Calculations on the (10-10) facet of Sc₂InN₃ (P-3m1, #164) (d_slab = 5.6 Å) with MACE-MPA-0 (machine-learned potential) yield a surface energy σ of 2.16 J m-2. With HSEsol, we obtain for ordered W₀.₅Mo₀.₅S₂ (P-6m2, #187) a calculated band gap of 1.34 eV. Measurements on W0.5Mo0.5S2 (alloy, P63/mmc) find a band gap of 1.4 eV (photoluminescence at ambient conditions). With PBEsol, we obtain for the (1 1 0) facet of InPb₄Te₅ (I4/mmm, #139) (d_slab = 9.6 Å) a workfunction of 4.30 eV. With PET-OMAD-S (machine-learned potential), we obtain for neutral antimony on the germanium site in GeBiSbS₄ (R3m, #160) (28-atom supercell, elemental reference states) (remark: doubtful: it includes the strain energy of another functional's geometry) a formation energy of -0.08 eV. With PBE, we obtain for NbMn₂Al (Fm-3m, #225) an average volume per atom of 13.5 Å^3/atom. Calculations on a (110)-cut slab of CoSi₂ (~11 Å thick, outermost Si replaced by Pt) with RPBE yield a workfunction of 5.05 eV. With PW91, we obtain for the (1 1 0) facet of CsCl-type AlPd (d_slab = 4.3 Å) (remark: doubtful: it includes the strain energy of another functional's geometry) a surface energy σ of 1.12 J m-2. With rev-vdW-DF2, we obtain for an antimony atom occupying a tellurium lattice site (next to 3 W) in ordered W₀.₅Mo₀.₅Te₂ (P-6m2, #187) (biaxial ε∥ = +1% on (0001), doping level 1/16) a lattice constant a of 3.571 Å, a c of 13.75 Å, a mean dopant-site bond length (CN = 3) of 2.771 Å and an atomic volume change ΔΩ/Ω0 of -1.770 %. Calculations on the (1 0 0) facet of WTiO₄ (I-4m2, #119) (d_slab = 5.9 Å) with PBE yield an average DOS within approximately ±0.2 eV of the Fermi level of 0.553 states/eV per atom. With PBEsol, we obtain for InGa2Al3As2P4 (Cm) a K0 of 77 GPa. Calculations on ordered W₀.₅Mo₀.₅ (Cmmm, #65) with r2SCAN yield an average volume per atom of 15.8 Å^3/atom. Calculations on the (100) surface of LaCu2Ge2 (I4/mmm) (8.4 Å film) with PBEsol yield a workfunction of 3.98 eV.